Calculated properties

With rev-vdW-DF2, we obtain for the neutral point defect $\mathrm{Li_{i}}$ in CaB$_{2}$NbO$_{6}$ [R$\bar{3}$, #148] (40-atom supercell, elemental reference states) (remark: doubtful: it includes the strain energy of another functional's geometry) a formation energy E$_{f}$ of 0.69 eV.

With hybrid DFT (HSE06), we obtain for a neutral Ge vacancy (site 2 of 12) in Ge6C [R3m] (42-atom cell, C-rich) (remark: doubtful: it includes the strain energy of another functional's geometry) a formation energy E$_{f}$ of 2.73 eV.

Calculations on the point defect $\mathrm{Lu_{In}}$ in hexagonal GaInO$_{3}$ [P6$_{3}$/mmc, #194] (1 out of 6) with DFT (r2SCAN) yield a substitution energy E$_{sub}$ of -4.79 eV.

With hybrid DFT (HSE06), we obtain for GaRhZr [P$\bar{6}$2m, #189] an electronic DOS in a window of about ±0.2 eV centered on the Fermi energy of 0.479 states/eV per atom.

With DFT (r2SCAN), we obtain for the (101) surface of NbIr2 [I41/amd] (7.7 Å film) an average nearest-neighbour interatomic distance of 2.620 Å, a film thickness (nucleus to nucleus) of 6.800 Å and a minimum interatomic distance of 2.549 Å.

With DFT (PBEsol), we obtain for Li$_{2}$Na$_{3}$SbO$_{5}$ [Cm, #8] a formation energy per atom of -1.71 eV/atom.

With DFT (r2SCAN), we obtain for the (100) face of lead diselenide (PbSe$_{2}$) [I4/mcm, #140] (9.6 Å slab) a VBM depth below vacuum of 4.73 eV.

With hybrid DFT (HSE06), we obtain for the (010) surface of KAuSe [Cmcm] (12.2 Å film) a surface energy of 0.16 J/m².

Calculations on the point defect $\mathrm{Nb_{Si}}$ in 1T-silicon ditelluride (1 out of 18) with DFT (r2SCAN) (remark: doubtful) yield an electronic DOS in a window of about ±0.4 eV centered on the Fermi energy of 0.363 states/eV per atom.

Calculations on the point defect $\mathrm{Ni_{Pt}}$ (next to 6 Pt and 6 Sc) in Pt$_{2}$Sc [Fddd, #70] (1 out of 16) with DFT (r2SCAN) yield a substitution energy E$_{sub}$ of 1.27 eV.

Calculations on the neutral point defect $\mathrm{La_{Hf}}$ in Hf$_{2}$LaNaO$_{6}$ [Imm2, #44] (30-atom supercell) with PBE0 yield a theoretical width of the largest electronic gap close to E$_{F}$ of 3.557 eV, a theoretical HOMO-LUMO gap of 2.626 eV, a net magnetic moment of the simulation cell (spin only) of 1 Bohr magnetons and a maximum site-projected spin moment of 0.541 Bohr magnetons.

With DFT (PBEsol), we obtain for the (001) surface of Mg2GeSi2O8 [C2/m] (15.2 Å film) a theoretical band gap of 2.50 eV.

Calculations on the neutral point defect $\mathrm{Cu_{i}}$ in Sc$_{3}$LaO$_{6}$ [R3, #146] (40-atom supercell) with r²SCAN+D3(BJ) yield a net magnetic moment of the simulation cell (spin only) of 1 Bohr magnetons and a maximum site-projected spin moment of 0.244 Bohr magnetons.

With HISS, we obtain for a ZnMgS$_{2}$(110) slab [I$\bar{4}$2d, #122] (5.9 Å slab) an electron affinity (EA) of 2.73 eV.

Calculations on the point defect $\mathrm{S_{Se}}$ in Sc$_{2}$Se [P6$_{3}$/mmc, #194] (1 out of 8) with MS0 yield a substitution energy E$_{sub}$ of -0.56 eV.

With hybrid DFT (HSE06), we obtain for the point defect $\mathrm{Se_{P}}$ in Ga$_{3}$InPAs$_{3}$ [P3m1, #156] (1 out of 4) (remark: doubtful) a substitution energy E$_{sub}$ of 0.46 eV.

With DFT-LDA, we obtain for a ZnCd$_{4}$SeTe$_{4}$(11$\bar{2}$0) slab [R3m, #160] (8.9 Å slab) (remark: doubtful: it includes the strain energy of another functional's geometry) a surface energy of 0.37 J/m².

Calculations on MgPb2Sn3Te6 [C2/m] with DFT (PBEsol) yield a formation energy per atom of -0.39 eV/atom.

Calculations on the neutral point defect $\mathrm{Te_{Zn}}$ in Zn$_{3}$CdS$_{3}$Te [R3m, #160] (32-atom supercell, elemental reference states) with DFT (PBEsol) yield a formation energy E$_{f}$ of 3.12 eV.

With DFT (r2SCAN), we obtain for the (10-10) surface of MgIn2P2 [P63/mmc] (6.8 Å film) an average nearest-neighbour interatomic distance of 2.623 Å, a film thickness (nucleus to nucleus) of 7.635 Å and a minimum interatomic distance of 2.587 Å.

Calculations on a neutral H interstitial in BeSe [P4/nmm] (64-atom cell) with M06-SX yield a theoretical width of the largest electronic gap close to E$_{F}$ of 2.635 eV, a theoretical HOMO-LUMO gap of 2.635 eV, a net magnetic moment of the simulation cell (spin only) of 1 Bohr magnetons and a maximum site-projected spin moment of 0.324 Bohr magnetons. Experimentally, undoped BeSe (adamantine, F-43m) has a band gap of 4.3 eV (300 K).

With hybrid DFT (HSE06), we obtain for the point defect $\mathrm{Ga_{Ge}}$ (site 6 of 8) in Ge$_{8}$SSe$_{5}$Te$_{2}$ [Pm, #6] (1 out of 16) a theoretical width of the largest electronic gap close to E$_{F}$ of 1.037 eV and a theoretical HOMO-LUMO gap of 0.000 eV.

With DFT (r2SCAN), we obtain for Nb$_{2}$MgCa$_{3}$N$_{6}$ [P1, #1] a bulk modulus of 97 GPa.

With optB88-vdW, we obtain for an Al$_{4}$AuPd(101) slab [P4/mmm, #123] (13.7 Å slab) an electronic DOS in a window of about ±0.2 eV centered on the Fermi energy of 0.429 states/eV per atom.

Calculations on Be$_{2}$H$_{4}$BNO$_{3}$F$_{2}$ [R3, #146] with HSE06+D3(BJ) yield a theoretical width of the largest electronic gap close to E$_{F}$ of 8.038 eV and a theoretical HOMO-LUMO gap of 8.038 eV. Experimentally, Be2H4BNO3F2 (R32) has an optical gap of 8.12 eV (UV absorption edge).

With DFT (r2SCAN), we obtain for a CuMo(110) slab [P4/mmm, #123] (9.0 Å slab) a surface energy of 2.59 J/m².

Calculations on the neutral point defect $\mathrm{V_{C}}$ (site 2 of 2) in Si$_{7}$C$_{4}$Ge$_{3}$ [R3, #146] (42-atom supercell, elemental reference states) with DFT (PBEsol) yield a formation energy E$_{f}$ of 1.43 eV.

With MS2, we obtain for the neutral point defect $\mathrm{V_{Hf}}$ in Ti$_{3}$HfP$_{2}$ [I4mm, #107] (30-atom supercell, elemental reference states) (remark: doubtful: it includes the strain energy of another functional's geometry) a formation energy E$_{f}$ of 3.68 eV.

Calculations on AlBiS2 [P-1] with DFT (PBEsol) yield an electronic DOS in a window of about ±0.4 eV centered on the Fermi energy of 0.119 states/eV per atom.

With hybrid DFT (HSE06), we obtain for a CdUO$_{4}$(010) slab [Cmmm, #65] (10.6 Å slab) an average nearest-neighbour interatomic distance of 2.067 Å, a film thickness (nucleus to nucleus) of 9.545 Å and a minimum interatomic distance of 1.906 Å.

With PET-OMat-S (machine-learned potential), we obtain for Mn4GaC2As [P-6m2] (remark: without LO-TO splitting) an ω$_{max}$(Γ) of 582 cm⁻¹.

Calculations on a VWO$_{4}$(100) slab [Pmn2$_{1}$, #31] (5.6 Å slab) with DFT (PBEsol) yield a WF of 4.26 eV.